DFT results

## ordered Mg0.75Cd0.25O [Pmmm]
r2SCAN results
bulk elastic modulus: 162 GPa

## LaZn2Ge2 [P-3m1]
r²SCAN+SOC results
near-Fermi-level density of states (DOS, window half-width ≈ 0.2 eV): 0.462 states/eV per atom

## NbRu2Pt [P4/mmm]
r2SCAN results
mean atomic volume: 14.8 Å^3/atom

## PtLiAgSb [F-43m]
SevenNet-0 (machine-learned potential) results
lowest optical-branch frequency at the BZ center (negative for an imaginary mode): 93.77 cm⁻¹

## Au2MnGeSe4 [I-42m]
LDA results
calculated band gap: 0.00 eV

## KBiSe2 [R3m]
LDA results
harmonic mean of the directional hole effective masses: 1.124 mₑ

## Ba4C3F [Pm-3m], on the lattice of Ba4O3F
PBEsol results
calculated band gap: 0.00 eV

## PbSi2Ge2 [Cm]
PET-MAD-S 1.6 (machine-learned potential) results
arithmetic mean of the Voigt and Reuss shear moduli: 35.16 GPa
aggregate Young's modulus Y (VRH): 88.97 GPa
ν_VRH: 0.265
polycrystalline longitudinal elastic wave velocity v_l: 4.492 km s⁻¹
isotropic aggregate V_S: 2.538 km s⁻¹
θ_D^el: 287.9 K

## CaCuBiTe3 [P2_1/m]
PBEsol+D3(BJ)+U results
calculated min. direct gap: 1.082 eV

## YZnGa [P6_3mc], at 12 GPa
HSE06 results
remark: without LO-TO splitting
highest phonon wavenumber at q = 0 (without LO–TO splitting): 253 cm⁻¹

## MgAl2Se4 [Cccm]
r2SCAN results
formation energy per atom: -1.01 eV/atom

## Na5CuSbAs [R3m]
ωB97X results
calculated band gap: 4.87 eV

## V4C2AsSe [P-6m2]
BEEF-vdW results
formation energy per atom: -0.53 eV/atom

## beta-TaNO, +2% biaxial strain in the (001) plane
LDA results
calculated min. direct gap: 1.956 eV
experiment: unstrained TaNO (P21/c): smallest direct gap 2.67 eV (powder, optical)

## PbSe2 [Fd-3m]
r2SCAN results
density: 6.814 g/cm3
average nearest-neighbor distance: 2.829 Å
lattice parameter a: 11.25 Å
mean nearest-neighbour (NN) distance of selenium for a coordination number of 3: 2.829 Å

## Y4Ir2AgAuC2 [I4/mmm]
rMS-RPBEl results
formation energy per atom: -0.65 eV/atom

## CdZn2In2O6 [R3m]
PBEsol results
formation energy per atom: -1.39 eV/atom

## ordered In1.5Al0.5O3 [R3]
MACE-MPA-0 (machine-learned potential) results
arithmetic mean of the Voigt and Reuss shear moduli: 75.54 GPa
aggregate Young's modulus Y (VRH): 196.6 GPa
elastic stiffness constant C11: 295.7 GPa
elastic stiffness constant C12: 138.8 GPa
elastic stiffness constant C13: 100.5 GPa
elastic stiffness constant C33: 234.3 GPa

## Pd3Zn [P-6m2]
HSE06 results
mean atomic volume: 14.7 Å^3/atom

## ordered W0.5Mo0.5S2 [Cm]
PBEsol+DMFT results
maximum PM-phase persistent d-shell moment: 0.000 μB
largest equal-time local magnetic moment of any d shell: 1.720 μB

## Y2Cu2Te3S [Cm]
PBEsol results
density: 6.074 g/cm3
average nearest-neighbor distance: 2.533 Å
lattice parameter a: 15.18 Å
length of lattice vector b: 4.110 Å
lattice constant c: 7.150 Å
β (conventional cell): 118.1 degrees

## Rb2MgGeTe4 [I-42m], +0.8% biaxial strain in the (100) plane
PBEsol results
remark: doubtful
static dielectric constant κ: 10.0

## Cu3Sn [P6_3/mmc], -1.5% biaxial strain in the (11-20) plane
r²SCAN+rVV10 results
near-Fermi-level density of states (DOS, window half-width ≈ 0.2 eV): 0.270 states/eV per atom
mean in-plane normal stress in the tension-positive convention: -2.588 GPa

## CuHg2GaSe4 [I-4]
PET-OMat-S (machine-learned potential) results
remark: without LO-TO splitting
highest phonon wavenumber at q = 0 (without LO–TO splitting): 222 cm⁻¹